First-principles data

trigonal tellurium, -0.75% (0001) biaxial strain | PBEsol+D3 (remark: without LO-TO splitting) | highest zone-center phonon 128 cm⁻¹; vs lab value: unstrained Te (P3221): highest zone-centre phonon = 142 cm⁻¹ (Raman)
Zn2SSe (space group P-4m2), +1% (001) biaxial strain | Stillinger-Weber (force field) | energy relative to the unstrained cell 1.335 meV/atom | mean in-plane stress, positive in tension 0.995 GPa
Fe3CoPt4 (space group C2/m) | PET-OMat-S (machine-learned potential) (remark: without LO-TO splitting) | highest zone-center phonon 236 cm⁻¹
Na4Mn2O5 (space group Fddd) | PBE+U | magnetic moment 0.00 μB per atom
TaNbCo6 (space group P4/mmm), +0.8% (001) biaxial strain | MACE-MPA-0 (machine-learned potential) | volume 12.3 Å³ per atom
Ag3Cu2NiSn2 (space group Pm), +1.5% (001) biaxial strain | DFT (PBEsol) | volume 16.0 Å³ per atom
BAlAsBi (space group P3m1) | DFT (PBE) (remark: doubtful) | shear modulus (Hill average) 43.77 GPa | Young's modulus (Hill average) 107.6 GPa | elastic constant C11 131.3 GPa | elastic constant C12 39.39 GPa | elastic constant C13 22.16 GPa | elastic constant C33 165.4 GPa
wurtzite boron nitride | DFT (PBEsol) (remark: without LO-TO splitting) | highest zone-center phonon 1119 cm⁻¹; vs lab value: BN (hexagonal, AA' stacking, P63/mmc): highest zone-centre phonon = 1366 cm⁻¹ (Raman spectroscopy)